crystal, space group, case, method, remark, result, experimental value
monoclinic GaIn₃As₃Sb, Cm, -, r²SCAN, doubtful: the gap is so narrow that the bands may be crossed or inverted, computed band gap 0.11 eV, -
α-PbO2-type magnesium hydride, -, initial structure: Pbcn, r²SCAN, -, computed smallest direct gap 4.423 eV, -
monoclinic InAlB₂N₄, Pm, uniaxial strain ∥ [001]: -2.25%, HSE06, -, computed smallest direct gap 3.695 eV, -
hexagonal CaAl₂Si₂, P6₃/mmc, -, LDA, -, volume 20.1 Å³ per atom, CaAl2Si2 (P-3m1): volume 21.11 Å³/atom (diffraction)